tetragonal Sn2(S2)(P2S6)2 (I4/mmm) by r2SCAN+rVV10 (remark: the magnetic order is undecided) -> maximum atomic magnetic moment μ_max 0.40 μ_B, magnetization 0.04 T, E(lowest non-FM order) − E(FM) 0.0 meV per magnetic atom
HfMn4Si3 (Cmcm) by r2SCAN meta-GGA -> maximum atomic magnetic moment μ_max 2.95 μ_B, magnetization 0.00 T, magnitude of the spin polarisation of the Fermi-level density of states 0.00 %, E(lowest non-FM order) − E(FM) -29 meV per magnetic atom
rhombohedral MgTcO3 (R3c) by r2SCAN meta-GGA -> maximum atomic magnetic moment μ_max 1.59 μ_B, magnetization 0.00 T, E(lowest non-FM order) − E(FM) -131 meV per magnetic atom
rhombohedral Li4Co3CrO8 (R-3m) by r2SCAN+U -> maximum atomic magnetic moment μ_max 2.37 μ_B, magnetization 0.00 T, E(lowest non-FM order) − E(FM) -93 meV per magnetic atom
triclinic MnInO(AsO4) (P-1) by r2SCAN+U+rVV10 -> maximum atomic magnetic moment μ_max 4.20 μ_B, E(lowest non-FM order) − E(FM) -14 meV per magnetic atom
NaFe3Pd2O9 (R-3c) by r2SCAN+U -> maximum atomic magnetic moment μ_max 3.73 μ_B, magnetization 0.00 T, E(lowest non-FM order) − E(FM) -237 meV per magnetic atom
triclinic CuMnOSe (P1) by r2SCAN+rVV10 -> maximum atomic magnetic moment μ_max 4.00 μ_B, magnetization 0.13 T, magnitude of the spin polarisation of the Fermi-level density of states 33 %, E(lowest non-FM order) − E(FM) -76 meV per magnetic atom
tetragonal CrRuO4 (I41md) by r2SCANh -> maximum atomic magnetic moment μ_max 2.27 μ_B, magnetization 0.00 T
triclinic BaNi2SiO6 (P-1) by r2SCAN+U (remark: the magnetic order is undecided) -> maximum atomic magnetic moment μ_max 1.66 μ_B, magnetization 0.13 T, E(lowest non-FM order) − E(FM) -17 meV per magnetic atom
NbMnP (Pnma) by r2SCAN meta-GGA -> maximum atomic magnetic moment μ_max 2.48 μ_B, magnetization 0.00 T, magnitude of the spin polarisation of the Fermi-level density of states 0.00 %, E(lowest non-FM order) − E(FM) -95 meV per magnetic atom [measured: ordered moment 1.2 μB (for Mn)]
Li2CrVO4 (I-4m2) by r2SCAN+U (remark: the magnetic order is undecided) -> maximum atomic magnetic moment μ_max 2.41 μ_B, magnetization 0.00 T
rhombohedral BaSnRuO5 (R-3m) by r2SCAN meta-GGA (remark: the magnetic order is undecided) -> maximum atomic magnetic moment μ_max 1.14 μ_B
monoclinic FeTa2Te6 (C2/m) by r2SCAN+rVV10 -> maximum atomic magnetic moment μ_max 2.96 μ_B, magnetization 0.12 T, magnitude of the spin polarisation of the Fermi-level density of states 23 %, E(lowest non-FM order) − E(FM) 18 meV per magnetic atom
trigonal Fe2AgGe (P-3) by r2SCAN meta-GGA (remark: the magnetic order is undecided) -> maximum atomic magnetic moment μ_max 2.64 μ_B, magnetization 1.00 T, magnitude of the spin polarisation of the Fermi-level density of states 19 %, E(lowest non-FM order) − E(FM) 0.0 meV per magnetic atom
trigonal NiScGa2S5 (P3m1) by r2SCAN+rVV10 -> maximum atomic magnetic moment μ_max 0.64 μ_B, magnetization 0.00 T, magnitude of the spin polarisation of the Fermi-level density of states 0.00 %, E(lowest non-FM order) − E(FM) -38 meV per magnetic atom
monoclinic Cr5C2Se (P21) by r2SCAN meta-GGA (remark: the magnetic order is undecided) -> maximum atomic magnetic moment μ_max 3.09 μ_B, magnetization 0.01 T, magnitude of the spin polarisation of the Fermi-level density of states 1 %
triclinic V2SiSe5 (P-1) by r2SCAN+rVV10 -> maximum atomic magnetic moment μ_max 2.33 μ_B, magnetization 0.16 T, magnitude of the spin polarisation of the Fermi-level density of states 85 %, E(lowest non-FM order) − E(FM) -8 meV per magnetic atom
rhombohedral CrOsTcO6 (R3) by r2SCAN+U -> maximum atomic magnetic moment μ_max 2.36 μ_B, magnetization 0.34 T
monoclinic Ni3TiO5 (Cm) by r2SCAN+U -> maximum atomic magnetic moment μ_max 1.67 μ_B, magnetization 0.00 T, E(lowest non-FM order) − E(FM) -51.2 meV per magnetic atom
triclinic PdRu2O4 (P-1) by r2SCAN+U -> maximum atomic magnetic moment μ_max 0.66 μ_B, magnetization 0.00 T
Co3Ga4 (P4/mmm) by r2SCAN meta-GGA -> maximum atomic magnetic moment μ_max 1.09 μ_B, magnetization 0.00 T, magnitude of the spin polarisation of the Fermi-level density of states 0.00 %, E(lowest non-FM order) − E(FM) -31 meV per magnetic atom
triclinic Cd5Mn2Fe8Ga6S28 (P1) by r2SCAN meta-GGA (remark: the magnetic order is undecided) -> maximum atomic magnetic moment μ_max 4.12 μ_B, magnetization 0.11 T, E(lowest non-FM order) − E(FM) -466 meV per magnetic atom
orthorhombic La2FeSn4 (Amm2) by r2SCAN meta-GGA -> maximum atomic magnetic moment μ_max 2.65 μ_B, magnetization 0.00 T, magnitude of the spin polarisation of the Fermi-level density of states 0.00 %, E(lowest non-FM order) − E(FM) -18 meV per magnetic atom
triclinic CuCoScF7 (P-1) by r2SCAN+U -> maximum atomic magnetic moment μ_max 2.61 μ_B, magnetization 0.19 T, E(lowest non-FM order) − E(FM) -17 meV per magnetic atom
rhombohedral AlV(BO3)2 (R-3) by r2SCAN+U (remark: the magnetic order is undecided) -> maximum atomic magnetic moment μ_max 1.60 μ_B, magnetization 0.28 T, E(lowest non-FM order) − E(FM) 0.0 meV per magnetic atom
trigonal ZrNbMn3Al (P-3m1) by r2SCAN meta-GGA -> maximum atomic magnetic moment μ_max 3.09 μ_B, magnetization 0.00 T, magnitude of the spin polarisation of the Fermi-level density of states 0.00 %, E(lowest non-FM order) − E(FM) -128 meV per magnetic atom
cubic Cu2Co2Pd12S7 (P-43m) by r2SCAN meta-GGA (remark: the magnetic order is undecided) -> maximum atomic magnetic moment μ_max 1.84 μ_B, magnetization 0.00 T, magnitude of the spin polarisation of the Fermi-level density of states 0.00 %, E(lowest non-FM order) − E(FM) -3 meV per magnetic atom
triclinic Ni9Ge (P-1) by r2SCAN meta-GGA -> maximum atomic magnetic moment μ_max 0.67 μ_B, magnetization 0.55 T, magnitude of the spin polarisation of the Fermi-level density of states 67 %, E(lowest non-FM order) − E(FM) 30 meV per magnetic atom
OsO3 (P21/c) by r2SCAN+rVV10 -> maximum atomic magnetic moment μ_max 0.73 μ_B, magnetization 0.00 T, magnitude of the spin polarisation of the Fermi-level density of states 0.00 %, E(lowest non-FM order) − E(FM) -81.8 meV per magnetic atom
orthorhombic Lu3Mn2Si3 (Cmcm) by r2SCAN meta-GGA -> maximum atomic magnetic moment μ_max 3.28 μ_B, magnetization 0.00 T, magnitude of the spin polarisation of the Fermi-level density of states 0.00 %, E(lowest non-FM order) − E(FM) -71 meV per magnetic atom
monoclinic Mg2V3S5 (C2/c) by r2SCAN meta-GGA -> maximum atomic magnetic moment μ_max 2.36 μ_B, magnetization 0.00 T, E(lowest non-FM order) − E(FM) -168 meV per magnetic atom
Mn3In3F11 (P1) by r2SCAN+U (remark: the magnetic order is undecided) -> maximum atomic magnetic moment μ_max 4.24 μ_B, magnetization 0.23 T, E(lowest non-FM order) − E(FM) -8 meV per magnetic atom